Fe3Ge in Fm-3m; HLE17; total magnetic moment per atom: 1.77 μB per atom [expt.: saturation moment per atom 1.323 μB (saturation magnetisation)]
full-Heusler Co2MnSn; r²SCAN; total magnetic moment per atom: 1.30 μB per atom [expt.: saturation moment per atom 1.27 μB (saturation magnetisation)]
MnSeTe, 2D sheet, 2L, parallel orientation, Se eclipsing Se; mTASK; total magnetic moment per atom: 1.03 μB per atom
monoclinic Cr2Te4Ti in C2/m, No. 12; vdW-DF2; total magnetic moment per atom: 1.11 μB per atom
hexagonal GaPt2V in P6_3/mmc, No. 194; GGA-PBEsol; total magnetic moment per atom: 0.06 μB per atom
rhombohedral CrCu2SbTe4 in R-3m, No. 166, 1/1 SL; GGA-PBEsol; total magnetic moment per atom: 0.38 μB per atom
tetragonal CMn2 in I4/mcm, No. 140; r²SCAN; total magnetic moment per atom: 1.10 μB per atom
rhombohedral BiEr2Se in R-3m, No. 166; HISS; total magnetic moment per atom: 1.53 μB per atom
Co2FeAl in Fm-3m; GGA-PBEsol; total magnetic moment per atom: 1.23 μB per atom [expt.: saturation moment per atom 1.32 μB (low temperature compared to Tc, SQUID magnetometry)]
A-type Nd2O3; PBEsol+SOC; total magnetic moment per atom: 1.18 μB per atom
Sr2MnZnO2S2 in P3m1; N12-SX; total magnetic moment per atom: 0.62 μB per atom
orthorhombic Co5W in Cmmm, No. 65; r²SCAN; total magnetic moment per atom: 0.93 μB per atom
cubic Ba2FeO6Ru in Fm-3m, No. 225; GGA-PBEsol; total magnetic moment per atom: 0.63 μB per atom
Fe2CoGe in F-43m; OFR2; total magnetic moment per atom: 1.29 μB per atom [expt.: saturation moment per atom 1.35 μB (polycrystal, 5 K, SQUID magnetometry at 5 T)]
monoclinic Ca2Co3NiSr2 in Pm, No. 6, 2/2 SL; GGA-PBEsol; total magnetic moment per atom: 0.31 μB per atom
cubic FeLaO3 in Pm-3m, No. 221; LDA; total magnetic moment per atom: 0.51 μB per atom [expt.: FeLaO3 (orthorhombic perovskite, Pnma): saturation moment per atom 0.0088 μB (single crystal, in a saturating field, weak ferromagnetic moment of canted antiferromagnet, bulk)]
monoclinic CrLiNaSe4Ti in P2, No. 3, 2/2 SL; LAK; total magnetic moment per atom: 0.50 μB per atom
MnMoIr6 in P-6m2, 1 + 1 superlattice; MS2; total magnetic moment per atom: 0.34 μB per atom
tetragonal CoCu3 in I4/mmm, No. 139; r²SCAN; total magnetic moment per atom: 0.45 μB per atom
hexagonal LaCmBr3Cl3 in P-6, No. 174, 1/1 SL; PBEsol+U; total magnetic moment per atom: 0.88 μB per atom
rhombohedral Er2SbSe in R-3m, No. 166; GGA-PBEsol; total magnetic moment per atom: 1.25 μB per atom
trigonal MnSSe in P3m1, No. 156, 1/1 SL; LDA (VWN); total magnetic moment per atom: 0.94 μB per atom
IrNi3 in Imm2; HSE (remark: doubtful: the cells may be in different spin or electronic states, so their differences needn't come from the stated change); total magnetic moment per atom: 0.62 μB per atom
TiFe4Zn in F-43m; GGA-PBEsol (remark: doubtful); total magnetic moment per atom: 0.94 μB per atom
tetragonal Al4GdIn2Y in P4/mmm, No. 123, 1/1 SL; GGA-PBEsol; total magnetic moment per atom: 0.86 μB per atom
tetragonal MoO4Sn in I4_1md, No. 109; WC; total magnetic moment per atom: 0.32 μB per atom
trigonal Cr3Fe3N2 in P312, No. 149, 2/2 SL; GGA-PBEsol; total magnetic moment per atom: 0.71 μB per atom
trigonal AuNi2 in P-3m1, No. 164; GGA-PBEsol; total magnetic moment per atom: 0.39 μB per atom
trigonal C2MoV in P3m1, No. 156, 4/4 SL; GGA-PBEsol (remark: doubtful); total magnetic moment per atom: 0.00 μB per atom
tetragonal S4VZn2 in I-4, No. 82; HSE; total magnetic moment per atom: 0.14 μB per atom
cubic Ag4FeHf in F-43m, No. 216; GGA-PBEsol; total magnetic moment per atom: 0.34 μB per atom
trigonal CN2Ti3Zr3 in P-31m, No. 162, 2/2 SL; HLE17; total magnetic moment per atom: 0.20 μB per atom